Calculated properties

HSE03 gives monoclinic Ge1 Mg2 O6 Si1 (Cm) a theoretical band gap of 5.12 eV.

DFT (r2SCAN) gives 6H-SiC (P63mc) (started as P63mc (form 2)) a theoretical smallest direct gap of 3.543 eV. Experiment gives SiC (3C, F-43m) a smallest direct gap of 5.8 eV (X5v-X1c critical point transition, assigned with band calculation, reflectivity).

PBE+D3(BJ) gives beta-GaSe (P63/mmc) (+1.2% biaxial strain in the (0001) plane) a theoretical smallest direct gap of 0.566 eV. In the lab, unstrained GaSe (P63/mmc) shows a smallest direct gap of 1.97 eV (powder, diffuse reflectance).

SevenNet-l3i5 (machine-learned potential) gives tetragonal Al2 La1 Lu1 O6 (P4/mmm) a lowest optical phonon at the zone centre (negative if imaginary) of -198.5 cm⁻¹.

hybrid DFT (HSE06) gives trigonal Se2 Zr1 (P$\bar{3}$m1) (remark: doubtful: the step to a band edge, which was taken from another method's bands, may not hold here) a theoretical band gap of 0.62 eV. As measured, it has a band gap of 1.12 eV (single crystal, optical absorption).

DFT (LDA) predicts that orthorhombic Si2 Ti1 Zr1 (Pmc2$_1$) (+2% uniaxial strain parallel to [100]) has a volume of 15.9 Å³/atom.

DFT (r2SCAN) gives Mg2Si (Fm-3m) a Poisson's ratio (Hill average) of 0.161, a longitudinal speed of sound in a polycrystal of 7.961 km/s, a transverse speed of sound in a polycrystal of 5.060 km/s and an elastic Debye temperature of 598.4 K. In the lab, it shows a Poisson's ratio of 0.18 and a Debye temperature of 398 K.

DFT (PBEsol) gives tetragonal Cu1 F1 Ge1 P1 (P4/mmm) (remark: without LO-TO splitting) a highest zone-center phonon frequency of 405 cm-1.

PET-OMat-S+D3(BJ) (machine-learned potential) predicts that LiIn5Te8 (C2) has a lowest optical phonon at the zone centre (negative if imaginary) of 20.09 cm⁻¹.

DFT (PBE) predicts that orthorhombic Ga1 O4 P1 (C222$_1$) has a theoretical smallest direct gap of 4.412 eV. In the lab, Ga1 O4 P1 (P3121) shows a band gap of 7.1 eV.

HSE06@PBE predicts that tetragonal Br1 Cs1 F1 (I4/mmm) (under biaxial strain of +0.75% in the (001) plane) has a theoretical smallest direct gap of 3.921 eV.

DFT (PBE) gives NbMn2Al (Fm-3m) (spins ferromagnetic) a lattice constant a of 5.998 Å, a density of 7.073 g/cm³ and a mean distance to the nearest neighbour of 2.597 Å.

DFT (PBEsol) gives tetragonal Ga1 In1 N2 (P$\bar{4}$m2) (under biaxial strain of +0.5% in the (001) plane) a lattice constant a of 3.353 Å, a lattice constant c of 4.754 Å, a density of 6.603 g/cm³, a mean distance to the nearest neighbour of 2.017 Å, a shortest distance from N to its first shell of neighbours of 1.976 Å and a longest distance from N to its first shell of neighbours of 2.141 Å.

DFT (PBEsol) predicts that hexagonal Mo1 Pb2 (P6$_2$22) (remark: without LO-TO splitting) has a highest zone-center phonon frequency of 156 cm-1.

DFT (PBEsol) predicts that hexagonal Hg1 S2 Zn1 (P6$_3$mc) has a hole mass (harmonic mean over directions) of 0.162 m_e, a shear modulus (Hill average) of 22.70 GPa, a Young's modulus (Hill average) of 61.18 GPa, an elastic constant C11 of 92.44 GPa and an elastic constant C12 of 51.16 GPa.

DFT (LDA) predicts that GeSc2SeTe3 (Imm2) (+1.5% uniaxial strain along [010]) has a lattice constant a of 5.642 Å, a lattice constant b of 5.821 Å, a lattice constant c of 11.08 Å, a density of 5.698 g/cm³, a mean distance to the nearest neighbour of 2.729 Å and a shortest distance from Ge to its first shell of neighbours of 2.581 Å.